Calculated properties

r2SCAN, of the electrons alone, at long wavelengths gives Ba(BF4)2 (barium tetrafluoroborate) [I4/m, tetragonal] an optical birefringence of 0.002 and a refractive index of 1.306.
r2SCAN+D4 predicts that Cl4N4Pt [I4/m, tetragonal] has a theoretical lowest direct bandgap of 2.10 eV.
derived from HSE06 and from r2SCAN's bands fitted to HSE06's (with spin-orbit coupling) predicts that zincblende beryllium oxide (temperature: 300, bands: hse06, carriers: holes, doping: 19) has a theoretical Eg (with SOC) of 8.67 eV. In the lab, BeO (wurtzite, P63mc) shows a band gap of 10.6 eV.
r2SCAN+rVV10 gives Bi2ClInSe4 [C2/m, monoclinic] a density of 7.02 g/cm³ and an E_coh of 3.15 eV per atom.
DFT-r2SCAN gives CuZrTe2 [P3m1] a volume of 25.7 A^3/atom.
DFT-r2SCAN predicts that BaAgCuS2 [I-4m2] has a ΔHf of -1.01 eV per atom.
DFT-HSE06 gives Cl3LiRa [R-3c, rhombohedral] a theoretical lowest direct bandgap of 6.19 eV.
DFT-r2SCAN gives K2Li2Te4Zr [C2/m, monoclinic] an ion-clamped dielectric constant of 7.47, a lowest optical phonon frequency of 55 cm^-1, an ω_max(Γ) with LO–TO splitting of 365 cm^-1, a maximum principal refractive index n_max of 3.11 and a maximum principal-axis Born charge Z* for Zr of 8.65 e.
at 0 K, r2SCAN predicts that LiNaSe2Zn [Amm2, orthorhombic] has a largest clamped electro-optic coefficient of 2.20 pm/V, a maximum clamped electro-optic figure of merit n³r of 23.6 pm/V and a maximum clamped EO figure of merit n³r/εr (εr in the field direction) of 2.93 pm/V.
DD-r2SCANH with spin-orbit coupling gives HgIn2S4 [I-4] a theoretical VBM–CBM gap of 2.44 eV. Experimentally, HgIn2S4 (spinel, Fd-3m) has a band gap of 2.0 eV.
r2SCAN+rVV10 gives Bi2KPd3Te2 [P-3m1, trigonal] a ΔHf of -0.51 eV per atom.
r2SCAN+rVV10 predicts that Bi2Fr2Sn [Ibam, orthorhombic] has a density of 6.48 g/cm³ and an energy relative to competing phases of 2 meV atom⁻¹.
r2SCAN+rVV10 gives Rb2HfBr6 [P-3m1] a volume of 32.5 A^3/atom.
DFT (LDA) gives BH4I3Sr2 [Pm, monoclinic] a magnetic moment of 0.00 μB/atom.
r2SCAN+rVV10 with independent particles and HSE06's gap, at 589 nm predicts that SrCuSeF [P4/nmm] has a Δn at 589 nm (for hν < direct Eg) of 0.193 and a refractive index at 589 nm (for photon energies below the direct gap) of 2.44.
anisotropic Eliashberg theory in PBEsol predicts that IrLi2Sn [F-43m, cubic] has a Tc obtained by solving the anisotropic Eliashberg equations of 0.0 K.